Benchmark for LiEu2Ge3 (Pnnm)

### Volume
| source | value | notes |
|---|---|---|
| r2SCAN | 23.45 Å³/atom | calculated |
| experiment | 24.29 Å³/atom | 293 K, diffraction |